Simulation summary

Sc5InN6 (C2/m), +2% equibiaxial strain in (001) by PBEsol -> lattice parameter along the a axis 16.81 Å, b lattice parameter 3.251 Å, length of lattice vector c 5.469 Å, mass per unit volume 5.012 g/cm^3, average distance from each atom to its closest neighbor 2.213 Å, minimum distance from Sc to its nearest neighbors 2.180 Å
Si6C5Ge (Cm), uniaxial strain ε = +1.6% along [001] by PBEsol -> lattice parameter along the a axis 14.10 Å, b lattice parameter 3.115 Å, length of lattice vector c 6.594 Å, mass per unit volume 3.552 g/cm^3, average distance from each atom to its closest neighbor 1.929 Å, minimum distance from C to its nearest neighbors 1.885 Å
α-AlF3 (R-3c), +3% biaxial strain in the (0001) plane by PBEsol -> lattice parameter along the a axis 5.129 Å, length of lattice vector c 12.43 Å, mass per unit volume 2.955 g/cm^3, average distance from each atom to its closest neighbor 1.812 Å, minimum distance from Al to its nearest neighbors 1.812 Å, distance from Al to its farthest first-shell neighbor 1.812 Å; vs observed: unstrained AlF3 (R-3c): a = 4.93 Å; unstrained AlF3 (trigonal, R-3c): density = 3.1 g/cm³
A15 Nb3Ir by r2SCAN -> lattice parameter along the a axis 5.147 Å, mass per unit volume 11.47 g/cm^3, average distance from each atom to its closest neighbor 2.649 Å, minimum distance from Ir to its nearest neighbors 2.877 Å, distance from Ir to its farthest first-shell neighbor 2.877 Å; vs observed: a = 5.135 Å (experimental value quoted from ICSD 640833), density = 11.52 g/cm³
ordered Hf0.25Ti0.75Si2 (Amm2) by PBE -> lattice parameter along the a axis 7.196 Å, b lattice parameter 3.585 Å, length of lattice vector c 13.84 Å, mass per unit volume 5.085 g/cm^3, average distance from each atom to its closest neighbor 2.514 Å
Sn6O (P-31c) by rev-vdW-DF2 -> lattice parameter along the a axis 5.959 Å, length of lattice vector c 10.94 Å, mass per unit volume 7.191 g/cm^3, average distance from each atom to its closest neighbor 2.511 Å
Ca2SbTaO6 (I4/m), P = 6 GPa by PBE -> lattice parameter along the a axis 5.680 Å, length of lattice vector c 8.296 Å, mass per unit volume 5.942 g/cm^3, average distance from each atom to its closest neighbor 2.097 Å, minimum distance from Ta to its nearest neighbors 1.968 Å, distance from Ta to its farthest first-shell neighbor 1.989 Å
Ga3Al3P5As (Pmm2), uniaxial strain ε = -1% along [100] by PBE -> lattice parameter along the a axis 3.885 Å, b lattice parameter 11.78 Å, length of lattice vector c 5.557 Å, mass per unit volume 3.396 g/cm^3, average distance from each atom to its closest neighbor 2.386 Å, minimum distance from Al to its nearest neighbors 2.375 Å